Q: What does GAM give for tetragonal Sc2V2SiGe [I4mm]?
A: The average volume per atom is 16.3 A^3/atom.

Q: What does HSE06 give for double perovskite Ba2UZnO6?
A: The average volume per atom is 14.8 A^3/atom.

Q: What does HSEsol give for Ga2AlNSb2 [P3m1]?
A: The theoretical Eg is 0.00 eV.

Task: estimate the LDA result for orthorhombic MnAlGe (manganese aluminum germanide) [Pmmn] (UUDD spin arrangement).
Answer: density of states within about 0.4 eV of the Fermi energy 0.774 states/eV per atom, largest local spin magnetic moment μ_spin 1.413 μB and relative total energy (ferromagnetic start = 0) 47.40 meV per Mn atom
In the lab, MnAlGe (P4/nmm) shows an ordered moment of 1.4 μB (powder, for Mn, neutron diffraction).